Simulation summary

PET-MAD-S 1.6 (machine-learned potential) run on AgBaP in P6̄m2, hexagonal, -3% uniaxial strain along [0001] finished: V/N = 26 Å^3/atom [measured: unstrained AgBaP (P63/mmc): volume 25.76 Å³/atom (diffraction)]
r²SCAN run on Cu₃SrBa₂O₆ in C2/m, monoclinic finished: crystallographic density Dx = 6.212 g/cm³, mean nearest-neighbour distance = 2.145 angstrom, a = 9.313 angstrom, unit cell dimension b = 5.585 angstrom, cell length c = 6.682 angstrom, conventional-cell β = 93.38 deg
GGA-PBEsol run on IrZrP in P6̄2m, hexagonal (remark: without LO-TO splitting) finished: ω_max(Γ) = 373 cm^-1
r²SCAN run on Au₃Ba₂Si in Pmm2, orthorhombic finished: crystallographic density Dx = 8.874 g/cm³, mean nearest-neighbour distance = 2.842 angstrom, a = 4.549 angstrom, unit cell dimension b = 4.592 angstrom, cell length c = 8.006 angstrom, average nearest-neighbor distance at the 12-coordinate Ba site = 3.506 angstrom
GGA-PBEsol run on YGaF6 in Fm-3m (remark: without LO-TO splitting) finished: ω_max(Γ) = 638 cm^-1
GGA-PBEsol run on WScMg₂O₆ in R3, rhombohedral finished: ΔHf = -2.7 eV atom⁻¹
DFT-LDA run on AgRhCa₂N in P4/mmm, tetragonal finished: V/N = 18 Å^3/atom
r²SCAN run on Cu₄NbMg in F4̄3m, cubic finished: lowest optical-branch frequency at the BZ center (negative for an imaginary mode) = 98.43 cm^-1
optB88-vdW run on Zn₂In₂MgSr in P3̄m1, trigonal, on the lattice of SrMgAg2Zn2 finished: DOS within ~0.2 eV of EF = 0.378 states/eV per atom
GGA-PBEsol run on Tl₂O₆BrCl in R3m, rhombohedral finished: polycrystalline transverse sound velocity = 1.290 km s⁻¹, θD^el = 165.1 K
GGA-PBEsol run on In₄P₂BiSb in P3m1, trigonal finished: Voigt–Reuss–Hill shear modulus = 21.33 GPa, Young's modulus E in the Hill approximation = 55.82 GPa, stiffness matrix element C11 = 80.24 GPa, stiffness matrix element C12 = 35.85 GPa, stiffness matrix element C13 = 27.03 GPa, stiffness matrix element C33 = 96.60 GPa
HSE run on NiMn₃N in P4̄m2, tetragonal finished: DOS within ~0.4 eV of EF = 0.241 states/eV per atom, largest atomic spin magnetic moment = 3.743 μB
r²SCAN run on MgZn5O6 in P31m finished: mean phonon thermal conductivity κph at a temperature of 300 K = 27.45 W/m-K, phonon thermal conductivity κph in the plane normal to c at 300 K = 26.02 W/m-K, κL along the c axis at 300 K = 30.31 W/m-K, Tr(κL)/3 at 300 K with zero isotopic mass variance = 29.68 W/m-K
r²SCAN run on BaN3Cl in P21/m finished: ΔHf = -1.1 eV atom⁻¹
GW (G0W0@HSE06) run on BiGaMg₂O₆ in R3, rhombohedral finished: theoretical band gap = 3.5 eV
r2SCAN+D3(BJ)-ATM run on CdZn₃S₄ in P6₃mc, hexagonal finished: theoretical band gap = 2.4 eV [measured: Cd0.25Zn0.75S (alloy, P63mc): band gap 3.2 eV (film, optical absorption)]